Calculated properties

Mo2SSeTe2 (space group P3m1), +0.75% biaxial strain in the (0001) plane / HSE06@PBE (remark: doubtful: the step to a band edge, which was taken from another method's bands, may not hold here) / computed E_g (direct): 0.896 eV
Fe2Ni2O (space group Cmmm), +1.5% uniaxial strain along [001], other dimensions held / GGA-PBEsol / average nearest-neighbor distance ⟨d_NN⟩: 1.972 Å / minimum distance from Ni to its nearest neighbors: 1.914 Å / longest center-to-vertex distance in the Ni coordination polyhedron: 1.914 Å
Co2Ni2GeSi3 (space group Pm), under biaxial strain of +3% in the (001) plane, other dimensions fixed / SevenNet-0 (machine-learned potential) / energy difference ΔE with respect to the unstrained lattice: 26.33 meV/atom / mean in-plane stress (negative in compression): 10.54 GPa
t-HfO2, -1% strain applied along the [001] axis / GGA-PBEsol / cell parameter a: 3.569 Å / c lattice constant: 5.093 Å / theoretical density: 10.78 g/cc / average nearest-neighbor distance ⟨d_NN⟩: 2.071 Å / minimum distance from Hf to its nearest neighbors: 2.071 Å / longest center-to-vertex distance in the Hf coordination polyhedron: 2.328 Å [observed: unstrained HfO2 (tetragonal, P42/nmc): density 10.01 g/cm³ (high-temperature phase)]
monoclinic InGaO3 / DFT-LDA (remark: doubtful: it includes the strain energy of another functional's geometry) / formation energy per atom: -1.92 eV/atom
Zn2SSe (space group P6_3mc), (0001) in-plane biaxial strain of +3% / WC / computed E_g (direct): 1.135 eV
PtNiGeSi (space group P4mm) / WC / N(E) within ~0.2 eV of E_F: 0.284 states/eV per atom
CsNaPb2Br6 (space group P4/mmm) / HSEsol / computed VBM–CBM gap: 2.16 eV
NaNCO (space group R3m) / GGA-PBE / minimum optical phonon frequency ω_min at the Γ point (imaginary modes negative): 112.6 cm-1 / direction-averaged optical dielectric constant: 2.143 / direction-averaged n(0): 1.464 / signed birefringence (n_ε − n_ω): 0.258 [observed: refractive index 1.627 (F5_1 type, at 589 nm, along c)]
MoPdGe2 (space group P21) / GGA-PBE / mean atomic volume: 16.0 Å³/atom
Cd4SeTe3 (space group Pm) / Stillinger-Weber (force field) / mean atomic volume: 32.3 Å³/atom
GeBiSb3Te7 (space group P3m1) / rev-vdW-DF2 / computed VBM–CBM gap: 0.17 eV
NiSBr, sheet, +6% uniaxial strain along a shortest lattice vector / DFT-LDA / cell parameter a: 3.506 Å / length of lattice vector b: 4.455 Å / average nearest-neighbor distance ⟨d_NN⟩: 2.301 Å / thickness between the outermost atoms: 5.160 Å / minimum distance from S to its nearest neighbors: 2.256 Å / longest center-to-vertex distance in the S coordination polyhedron: 2.280 Å
alpha-HFeO2, (010) in-plane biaxial strain of +3% / GGA-PBE / cell parameter a: 10.32 Å / length of lattice vector b: 2.977 Å / c lattice constant: 4.795 Å / theoretical density: 4.008 g/cc / average nearest-neighbor distance ⟨d_NN⟩: 1.441 Å / minimum distance from H to its nearest neighbors: 0.985 Å [observed: HFeO2 (Pnma): a = 9.913, b = 3.013, c = 4.58 Å (298 K, diffraction, on the paper's own axes); unstrained HFeO2 (goethite, Pnma): density 4.26 g/cm³ (X-ray density)]
MgInAlO4 (space group R3m) / GGA-PBEsol / bulk elastic modulus: 166 GPa
Fe3CoB4 (space group Pc) / GGA-PBEsol / computed VBM–CBM gap: 0.00 eV
W2Mo2Se3Te5 (space group Pm), +1.5% strain applied along the [010] axis / PBE+D3(BJ) / longest center-to-vertex distance in the Se coordination polyhedron: 2.668 Å / mean ε_trans: -0.647 %
BaNi2GeAs (space group Cm) / WC / computed VBM–CBM gap: 0.00 eV
NiAl2 (space group P-3m1), -2.4% strain applied along the [0001] axis / GGA-PBEsol / N(E) within ~0.2 eV of E_F: 0.405 states/eV per atom / energy difference ΔE with respect to the unstrained lattice: 7.011 meV/atom / uniaxial stress (+ tensile, − compressive): -6.849 GPa
Ta2WCo9 (space group R3m) / EAM (force field) / polycrystalline shear modulus in the Voigt-Reuss-Hill approximation: 47.89 GPa / isotropic Young's modulus in the Voigt–Reuss–Hill (VRH) scheme: 133.6 GPa / elastic tensor component C11: 285.3 GPa / elastic tensor component C12: 225.7 GPa / elastic tensor component C13: 139.0 GPa / elastic tensor component C33: 336.0 GPa
In4GaAs2Sb3 (space group Cm) / PET-OMat-S+D3(BJ) (machine-learned potential) / Θ_D (elastic): 212.0 K
La4S3Te3 (space group R3m) / PBE+D3(BJ) / average electron effective mass: 0.75 mₑ
chalcopyrite CuGaSe2 (space group I-42d), at 2 GPa / GGA-PBEsol / mean atomic volume: 21.0 Å³/atom [observed: CuGaSe2 (I-42d) at ambient pressure: volume 21.76 Å³/atom (293 K, diffraction)]
Hf4ZrW3C8 (space group Cm), (001) in-plane biaxial strain of +1.2% / SevenNet-0 (machine-learned potential) / mean atomic volume: 11.9 Å³/atom
Ru2CoNi (space group P2/m) / LAK (remark: doubtful: it includes the strain energy of another functional's geometry) / formation energy per atom: 0.26 eV/atom
VTaC2 (space group R-3m), (10-10) in-plane biaxial strain of +1% / GGA-PBE / c lattice constant: 15.04 Å / theoretical density: 10.27 g/cc / average nearest-neighbor distance ⟨d_NN⟩: 2.154 Å / minimum distance from Ta to its nearest neighbors: 2.204 Å / longest center-to-vertex distance in the Ta coordination polyhedron: 2.215 Å / ε_⊥ (normal to the (10-10) plane): -0.560 %
W3MoO12 (space group Amm2), +2.4% strain applied along the [010] axis / PBE0@PBE / computed E_g (direct): 2.576 eV
Nb4Co7Cu (space group P2/m), +1% strain applied along the [001] axis / GGA-PBEsol / mean atomic volume: 12.4 Å³/atom
SiO2 (space group Cc), -3% uniaxial strain along [100] / Tersoff (force field) / energy difference ΔE with respect to the unstrained lattice: 3.957 meV/atom / uniaxial stress (+ tensile, − compressive): -2.584 GPa
CaGa2 (space group P6_3/mmc) / GGA-PBEsol / formation energy per atom: -0.56 eV/atom [observed: formation enthalpy -116 kJ/mol (give or take 0.05, at 298 K, by liquid-gallium solution calorimetry)]
SnGe (space group Cm), under biaxial strain of +1% in the (001) plane, other dimensions fixed / GFN1-xTB (tight binding) / energy difference ΔE with respect to the unstrained lattice: 3.180 meV/atom / mean in-plane stress (negative in compression): 2.363 GPa
CsRbZrCl6 (space group F-43m), -1.6% strain applied along the [110] axis / GGA-PBE (remark: doubtful) / average electron effective mass: 2.40 mₑ